Calculated properties

Formula  Space group  Case  Functional  Remark  Highest Γ-point phonon frequency [cm^-1]  measured
ordered InP0.2As0.4Sb0.4  Imm2  +2.4% shear strain between [100] and [001]  PET-MAD-S 1.6 (machine-learned potential)  without LO-TO splitting  304  -
Na2PdH6  Fm-3m  +3% uniaxial strain along [001]  r2SCAN+D3(BJ)  without LO-TO splitting  2010  -
LaPtIn3  I4mm  +1% biaxial strain in the (001) plane  PBEsol  without LO-TO splitting  194  -
Be5Cu  F-43m  -  HSE06  without LO-TO splitting  942  -
ordered Ga0.2In0.8As0.6Sb0.4  R3m  -  PET-MAD-S 1.6 (machine-learned potential)  without LO-TO splitting  247  -
Cu3Au-type HfIr3  -  -  r²SCAN  without LO-TO splitting  175  -
La3CuSnSe7  P63  -1.5% uniaxial strain along [11-20]  PBEsol  without LO-TO splitting  255  -
PrNiC2  Amm2  -  PBEsol  without LO-TO splitting  1295  -
CaZnOS  P63mc  -  PBEsol  without LO-TO splitting  605  -
TaW3  Immm  +1% biaxial strain in the (001) plane  HSE06  without LO-TO splitting  216  -
Si3GeTe4I4  P1  -2.25% biaxial strain in the (010) plane, other dimensions held  rVV10  without LO-TO splitting  459  -
ordered Cd0.4Zn0.6S0.4Te0.6  R3m  at 1 GPa  r²SCAN  without LO-TO splitting  319  -
Ru3As7P5  P1  +2% uniaxial strain along [010]  PBEsol  without LO-TO splitting  419  -
Lu3ScC2F4  Cm  -  r²SCAN  without LO-TO splitting  637  -
AuRh3  P-6m2  -  PET-OMat-S (machine-learned potential)  without LO-TO splitting  224  -
Ir2InSn  P4/mmm  -  LDA  without LO-TO splitting  204  -
Al2O3  Pnnm  -  PBEsol  without LO-TO splitting  1169  Al2O3 (corundum, R-3c): highest zone-centre phonon = 751 cm⁻¹ (ceramic, Raman backscattering)
NiIn2  Fm-3m  +1% biaxial strain in the (001) plane  SevenNet-l3i5 (machine-learned potential)  without LO-TO splitting  132  -
Ta2NbMoC3  R3m  -  PBEsol  without LO-TO splitting  690  -
CdSnAsSb  R3m  -  PBEsol  without LO-TO splitting  221  -
MnFe2Pt  I4/mmm  on the lattice of MnFe2Ni  MACE-MPA-0 (machine-learned potential)  without LO-TO splitting  285  -
ScCu2In  Fm-3m  on the lattice of GdCu2In  LDA+U  without LO-TO splitting  190  -
CdHg2SeTe2  P3m1  -  PET-OMat-S (machine-learned potential)  without LO-TO splitting  153  -
PbZn4Te2Se3  Cm  -  r²SCAN  without LO-TO splitting  218  -